Calculated properties

BaSb2 [P6/mmm]
functional: PET-MAD-S 1.6 (machine-learned potential)
shear modulus (Hill average): 11.82 GPa
Young's modulus (Hill average): 31.88 GPa
elastic constant C11: 69.05 GPa
elastic constant C12: 52.32 GPa
elastic constant C13: 10.58 GPa
elastic constant C33: 51.03 GPa

BaPTe3 [P2_1/c]
functional: MACE-MPA-0 (machine-learned potential)
shear modulus (Hill average): 7.32 GPa
Young's modulus (Hill average): 19.96 GPa
Poisson's ratio (Hill average): 0.363
longitudinal speed of sound in a polycrystal: 2.595 km/s
transverse speed of sound in a polycrystal: 1.204 km/s
elastic Debye temperature: 122.0 K

Sc3GaN4 [Pmmm]
functional: r²SCAN+rVV10
shear modulus (Hill average): 149.0 GPa
Young's modulus (Hill average): 364.3 GPa
Poisson's ratio (Hill average): 0.222
longitudinal speed of sound in a polycrystal: 9.158 km/s
transverse speed of sound in a polycrystal: 5.471 km/s

Cd3Ag5 [Pm]
functional: SevenNet-0 (machine-learned potential)
shear modulus (Hill average): 14.35 GPa
Young's modulus (Hill average): 40.53 GPa

InGaSb2 [P3m1]
functional: PBE+D3(BJ)
remark: doubtful
shear modulus (Hill average): 23.22 GPa
Young's modulus (Hill average): 59.32 GPa
elastic constant C11: 77.07 GPa
elastic constant C12: 30.42 GPa
elastic constant C13: 22.33 GPa
elastic constant C33: 95.85 GPa

Hf2PtGa [Pmmm]
functional: MACE-MPA-0 (machine-learned potential)
shear modulus (Hill average): 46.92 GPa
Young's modulus (Hill average): 126.6 GPa
highest zone-centre vibration of the computed cell: 207.1 cm⁻¹
Poisson's ratio (Hill average): 0.349
longitudinal speed of sound in a polycrystal: 3.778 km/s
transverse speed of sound in a polycrystal: 1.819 km/s

CoCuIn [P3m1]
functional: MACE-MPA-0 (machine-learned potential)
shear modulus (Hill average): 25.84 GPa
Young's modulus (Hill average): 72.25 GPa
elastic constant C11: 202.2 GPa
elastic constant C12: 90.20 GPa
elastic constant C13: 75.03 GPa
elastic constant C33: 181.2 GPa

Al5P3As2 [Cm]
functional: GFN1-xTB (tight binding)
shear modulus (Hill average): 34.60 GPa
Young's modulus (Hill average): 88.95 GPa
Poisson's ratio (Hill average): 0.285
Vickers hardness (empirical estimate): 5.224 GPa
longitudinal speed of sound in a polycrystal: 6.275 km/s
transverse speed of sound in a polycrystal: 3.439 km/s

zinc-blende gallium arsenide
functional: DFT-PBEsol
shear modulus (Hill average): 43.19 GPa
Young's modulus (Hill average): 107.2 GPa
elastic constant C11: 109.3 GPa
elastic constant C12: 49.10 GPa
elastic constant C44: 55.00 GPa
observed: shear modulus = 47 GPa (polycrystal, 298 K), Young's modulus = 116 GPa, C11 = 122.1 GPa (zincblende), C12 = 53.8 GPa (zincblende, 300 K, recommended value), C44 = 59.2 GPa (cubic, single crystal)

In4PAs2Sb [Cm]
functional: DFT-PBEsol
remark: doubtful
shear modulus (Hill average): 25.40 GPa
Young's modulus (Hill average): 65.83 GPa
Poisson's ratio (Hill average): 0.296
Vickers hardness (empirical estimate): 3.836 GPa
longitudinal speed of sound in a polycrystal: 4.008 km/s
transverse speed of sound in a polycrystal: 2.159 km/s

CaZn3O4 [P3m1]
functional: SevenNet-l3i5 (machine-learned potential)
shear modulus (Hill average): 23.42 GPa
Young's modulus (Hill average): 65.55 GPa
elastic constant C11: 153.1 GPa
elastic constant C12: 87.16 GPa
elastic constant C13: 81.48 GPa
elastic constant C33: 170.5 GPa

FeCo2PdNi4 [P-4m2]
functional: EAM (force field)
shear modulus (Hill average): 61.84 GPa
Young's modulus (Hill average): 164.5 GPa
elastic constant C11: 205.7 GPa
elastic constant C12: 136.1 GPa
elastic constant C13: 142.6 GPa
elastic constant C33: 196.6 GPa

Fe2Co7Pt [P3m1]
functional: EAM (force field)
shear modulus (Hill average): 51.94 GPa
Young's modulus (Hill average): 141.7 GPa
elastic constant C11: 229.7 GPa
elastic constant C12: 159.4 GPa
elastic constant C13: 118.4 GPa
elastic constant C33: 319.7 GPa

dhcp Pd [P63/mmc]
functional: EAM (force field)
shear modulus (Hill average): 49.38 GPa
Young's modulus (Hill average): 136.5 GPa
elastic constant C11: 273.6 GPa
elastic constant C12: 172.4 GPa
elastic constant C13: 140.8 GPa
elastic constant C33: 287.5 GPa
observed: Pd (Fm-3m): Young's modulus = 112 GPa (in tension); Pd (fcc (A1), Fm-3m): shear modulus = 43.44 GPa

MgZn5STe5 [P3m1], in the CdZn5STe5 lattice
functional: PET-MAD-S 1.6 (machine-learned potential)
shear modulus (Hill average): 21.83 GPa
Young's modulus (Hill average): 56.42 GPa
elastic constant C11: 75.98 GPa
elastic constant C12: 31.50 GPa
elastic constant C13: 24.92 GPa
elastic constant C33: 92.63 GPa

Cd3HgSe3Te [P3m1]
functional: DFT-PBEsol
shear modulus (Hill average): 13.89 GPa
Young's modulus (Hill average): 38.05 GPa
elastic constant C11: 68.17 GPa
elastic constant C12: 42.44 GPa
elastic constant C13: 34.91 GPa
elastic constant C33: 77.15 GPa

Al3As2Sb [P3m1]
functional: PET-OMat-S+D3(BJ) (machine-learned potential)
shear modulus (Hill average): 34.67 GPa
Young's modulus (Hill average): 88.36 GPa
elastic constant C11: 116.6 GPa
elastic constant C12: 41.02 GPa
elastic constant C13: 35.57 GPa
elastic constant C33: 129.6 GPa

fluorite-type tin dioxide [Fm-3m]
functional: DFT-PBEsol
shear modulus (Hill average): 61.32 GPa
Young's modulus (Hill average): 166.6 GPa
elastic constant C11: 479.9 GPa
elastic constant C12: 54.60 GPa
elastic constant C44: 17.23 GPa
Poisson's ratio (Hill average): 0.359
observed: SnO2 (P42/mnm): Young's modulus = 263 GPa (298 K), Poisson's ratio = 0.29 (298 K); SnO2 (rutile, P42/mnm): shear modulus = 101.8 GPa

Pb2Hg2SeTe3 [Cm]
functional: PET-OMAD-S (machine-learned potential)
shear modulus (Hill average): 8.02 GPa
Young's modulus (Hill average): 22.32 GPa
Poisson's ratio (Hill average): 0.392
longitudinal speed of sound in a polycrystal: 2.401 km/s
transverse speed of sound in a polycrystal: 1.012 km/s
elastic Debye temperature: 105.3 K

SnGe [P6_3mc]
functional: DFT-PBE
shear modulus (Hill average): 29.40 GPa
Young's modulus (Hill average): 72.68 GPa
elastic constant C11: 88.75 GPa
elastic constant C12: 28.90 GPa
elastic constant C13: 18.54 GPa
elastic constant C33: 103.5 GPa

wurtzite indium antimonide
functional: DFT-PBE
remark: doubtful
shear modulus (Hill average): 18.53 GPa
Young's modulus (Hill average): 47.55 GPa
elastic constant C11: 63.16 GPa
elastic constant C12: 27.20 GPa
elastic constant C13: 18.10 GPa
elastic constant C33: 75.30 GPa
observed: InSb (F-43m): shear modulus = 22.1 GPa (isotropic average of measured elastic constants); InSb (zincblende, F-43m): Young's modulus = 61.9 GPa (isotropic polycrystal average)

HfWS4 [Pc]
functional: PET-MAD-S 1.6 (machine-learned potential)
shear modulus (Hill average): 43.20 GPa
Young's modulus (Hill average): 114.9 GPa
Poisson's ratio (Hill average): 0.330
longitudinal speed of sound in a polycrystal: 4.866 km/s
transverse speed of sound in a polycrystal: 2.451 km/s
elastic Debye temperature: 307.3 K

2H-aluminum nitride
functional: DFT-PBE
shear modulus (Hill average): 121.4 GPa
Young's modulus (Hill average): 301.4 GPa
energy relative to the zinc blende structure: -21.43 meV/atom
Poisson's ratio (Hill average): 0.241
Vickers hardness (empirical estimate): 18.33 GPa
observed: shear modulus = 130 GPa, Young's modulus = 308 GPa (ceramic, 298 K, dense), Poisson's ratio = 0.234 (ceramic, sample density 3.254 g/cm3), microindentation hardness = 12 GPa (hexagonal)

ScNbO2 [R-3m]
functional: MACE-MPA-0 (machine-learned potential)
shear modulus (Hill average): 95.82 GPa
Young's modulus (Hill average): 257.0 GPa
elastic constant C11: 376.7 GPa
elastic constant C12: 204.5 GPa
elastic constant C13: 216.9 GPa
elastic constant C33: 402.4 GPa

zinc-blende SiGe
functional: DFT (LDA)
shear modulus (Hill average): 62.53 GPa
Young's modulus (Hill average): 151.0 GPa
energy relative to the Imm2 structure: 9.47 meV/atom
Poisson's ratio (Hill average): 0.207
Vickers hardness (empirical estimate): 9.442 GPa

SnSiO4 [F-43m]
functional: rigid-ion Morse (force field)
shear modulus (Hill average): 23.36 GPa
Young's modulus (Hill average): 64.89 GPa
elastic constant C11: 113.3 GPa
elastic constant C12: 89.57 GPa
elastic constant C44: 36.68 GPa
Poisson's ratio (Hill average): 0.389

HfWTaC3 [P3m1]
functional: PET-OMAD-S (machine-learned potential)
shear modulus (Hill average): 167.0 GPa
Young's modulus (Hill average): 422.2 GPa
elastic constant C11: 509.0 GPa
elastic constant C12: 175.9 GPa
elastic constant C13: 213.1 GPa
elastic constant C33: 464.1 GPa

Ti3NbCo8 [P-4m2]
functional: PET-OMat-S (machine-learned potential)
shear modulus (Hill average): 99.28 GPa
Young's modulus (Hill average): 252.4 GPa
elastic constant C11: 325.1 GPa
elastic constant C12: 96.08 GPa
elastic constant C13: 129.8 GPa
elastic constant C33: 292.4 GPa

B2Al3As3Sb2 [R3m]
functional: MACE-MPA-0 (machine-learned potential)
shear modulus (Hill average): 31.35 GPa
Young's modulus (Hill average): 82.93 GPa
elastic constant C11: 117.5 GPa
elastic constant C12: 54.75 GPa
elastic constant C13: 52.35 GPa
elastic constant C33: 151.7 GPa

NbCrN2 [P3m1]
functional: PET-OMat-S (machine-learned potential)
shear modulus (Hill average): 38.51 GPa
Young's modulus (Hill average): 108.4 GPa
elastic constant C11: 244.4 GPa
elastic constant C12: 166.9 GPa
elastic constant C13: 160.9 GPa
elastic constant C33: 307.3 GPa

ZnHgSeTe [Pmm2]
functional: PET-MAD-S 1.6 (machine-learned potential)
shear modulus (Hill average): 17.55 GPa
Young's modulus (Hill average): 46.89 GPa
Poisson's ratio (Hill average): 0.336
longitudinal speed of sound in a polycrystal: 3.232 km/s
transverse speed of sound in a polycrystal: 1.606 km/s
elastic Debye temperature: 175.0 K

Pd2Ni2GeSi [P-6]
functional: SevenNet-l3i5 (machine-learned potential)
shear modulus (Hill average): 40.39 GPa
Young's modulus (Hill average): 112.5 GPa
elastic constant C11: 222.1 GPa
elastic constant C12: 147.6 GPa
elastic constant C13: 156.2 GPa
elastic constant C33: 205.7 GPa